Simulation summary

| Crystal | Symmetry | System | experiment | Functional | Remark | Result |
|---|---|---|---|---|---|---|
| AlMoCo₄ | #216 | - | - | PET-OMat-S (machine-learned potential) | - | bulk modulus 207 GPa |
| LiInO₂ | #123 | - | - | PBEsol | doubtful | density of states within about 0.2 eV of the Fermi level 0.069 states/eV per atom |
| wurtzite MnO | #186 | AFM, alternating (11-20) planes | MnO (Fm-3m): ordered moment = 4.79 μB (for Mn) | LAK | - | largest spin moment on one atom 4.284 μB |
| alpha-berlinite (AlPO₄) | - | at 20 GPa | - | r²SCAN | - | hole mass (harmonic mean over directions) 3.106 m_e |
| W2MoN3 | P-6m2 | - | - | PBE | without LO-TO splitting | top optical phonon 489 cm⁻¹ |
| Ba₂ZrSnO₆ | #123 | - | - | SevenNet-l3i5 (machine-learned potential) | - | shear modulus (Hill average) 88.76 GPa; Young's modulus (Hill average) 221.7 GPa; elastic constant C11 267.1 GPa; elastic constant C12 98.63 GPa; elastic constant C13 81.33 GPa; elastic constant C33 268.1 GPa |
| ordered SnS₀.₅Se₀.₅ | #25 | -1% (001) biaxial strain | - | LDA | - | calculated band gap 0.0 eV |
| A15 Nb₃Ir | - | - | density = 11.52 g/cm³, a = 5.135 Å (experimental value quoted from ICSD 640833) | PBEsol | - | density 11.74 g/cm³; mean distance to the nearest neighbour 2.629 Å; lattice constant a 5.108 Å; mean distance from the Ir site to its 12 nearest neighbours 2.855 Å |
| Sc₂ZrN₂S₂ | #187 | - | - | r²SCAN | - | volume 17 Å³ per atom |
| ordered Hf₀.₅Zr₀.₅O₂ | #119 | - | - | PET-OMat-S (machine-learned potential) | - | volume 14 Å³ per atom |
| Rh2Sn | Pnma | - | volume = 15.94 Å³/atom (diffraction) | PBE | - | volume 16 Å³ per atom |
| Li5InN2Te | P4/mmm | - | - | rSCAN | - | hole mass (harmonic mean over directions) 0.687 m_e |
| HfTi₂NiSi₄ | #6 | +0.75% (100) biaxial strain | - | r²SCAN | - | density of states within about 0.2 eV of the Fermi level 0.536 states/eV per atom; energy relative to the unstrained cell 1.022 meV/atom; mean in-plane stress, positive in tension 1.599 GPa |
| Fe2OF3 | Cmcm | - | - | PBE | not the ground state | volume 12 Å³ per atom |
| ordered Mo₀.₅W₀.₅S₂ | #187 | -2% (0001) biaxial strain | - | PBE+D3(BJ) | - | lattice constant a 3.088 Å; lattice constant c 12.18 Å; density 6.735 g/cm³; mean distance to the nearest neighbour 2.391 Å; shortest distance from W to its first shell of neighbours 2.395 Å; longest distance from W to its first shell of neighbours 2.395 Å |
| InGaAsSb | #160 | - | - | revPBE | - | lowest optical phonon at the zone centre (negative if imaginary) 43.23 cm⁻¹ |